Calculated properties

ordered HgSe₀.₅S₀.₅ in P4̄m2, tetragonal, -1.2% biaxial strain in the (100) plane by SevenNet-l3i5 (machine-learned potential) => volume 28.6 Å³ per atom
Ru2CoSn in Pm-3m by SevenNet-l3i5 (machine-learned potential) => volume 14.6 Å³ per atom
SnSiO4 in Cc by r2SCAN => volume 16.3 Å³ per atom
MoSTe in P6₃mc, hexagonal by r2SCAN+D3(BJ)-ATM+SOC => volume 21.4 Å³ per atom
BaCuF₄ in Cmc2₁, orthorhombic, -1.5% biaxial strain in the (001) plane by PBE => volume 15.0 Å³ per atom [measured: unstrained BaCuF4 (Cmc21): volume = 14.46 Å³/atom (diffraction)]
SrScCu₁₀ in P6/mmm, hexagonal, -1.5% uniaxial strain along [0001] by PET-OMat-S (machine-learned potential) => volume 14.9 Å³ per atom
stannite-type copper zinc tin selenide by PET-MAD-S 1.6 (machine-learned potential) => volume 23.2 Å³ per atom [measured: volume = 22.93 Å³/atom (diffraction)]
SnF₂ (tin(II) fluoride) in P4₂/mnm, tetragonal by PBEsol (remark: doubtful) => volume 18.9 Å³ per atom [measured: SnF2 (P212121): volume = 18.11 Å³/atom (diffraction)]
LiZnPS₄ (lithium zinc thiophosphate) in I4̄, tetragonal by PBE => volume 22.0 Å³ per atom [measured: volume = 20.96 Å³/atom (diffraction)]
ordered PbHf₀.₅Ti₀.₅O₃ in P2₁/c, monoclinic by PBEsol => volume 12.9 Å³ per atom
TaNb4VN6 in P4/mmm, at 10 GPa by PBEsol => volume 9.9 Å³ per atom
rock salt titanium mononitride, at 6 GPa by MEAM (force field) => volume 9.4 Å³ per atom [measured: TiN (Fm-3m) at ambient pressure: volume = 9.51 Å³/atom (diffraction)]
L10 AuAg, +3% uniaxial strain along [100] by EAM (force field) => volume 16.9 Å³ per atom
Te (tellurium) in Pm3̄m, cubic by PBE => volume 33.4 Å³ per atom [measured: Te (P3121): volume = 33.94 Å³/atom (diffraction)]
HfTiVN₃ in P3m1, trigonal by PBE (remark: doubtful) => volume 10.1 Å³ per atom
Pb2HfNbO6 in P4/mmm by PBE => volume 14.1 Å³ per atom
ordered Sn₀.₂₅Ge₀.₇₅S in C2/m, monoclinic, -1% biaxial strain in the (001) plane by PBEsol => volume 19.9 Å³ per atom
wurtzite cadmium(II) oxide by PET-OMat-S (machine-learned potential) => volume 17.1 Å³ per atom [measured: CdO (Fm-3m): volume = 12.94 Å³/atom (diffraction)]
TaVSe₅ in Pm, monoclinic by PBEsol => volume 27.7 Å³ per atom
Li2SrCdSb2 in Pmc21 by PET-MAD-S 1.6 (machine-learned potential) => volume 26.4 Å³ per atom
Li₁₃Sn₅ in P3̄m1, trigonal, +1.6% uniaxial strain along [1-100] by PET-OMAD-S (machine-learned potential) => volume 17.6 Å³ per atom [measured: unstrained Li13Sn5 (P-3m1): volume = 18.20 Å³/atom (diffraction)]
HfZr3O8 in Immm by PBE => volume 13.0 Å³ per atom
La₂IrCuSb₄ in P4̄m2, tetragonal by revPBE => volume 26.4 Å³ per atom
Cs₄SeS₄ in P4̄3m, cubic by PBEsol+D3(BJ) => volume 34.9 Å³ per atom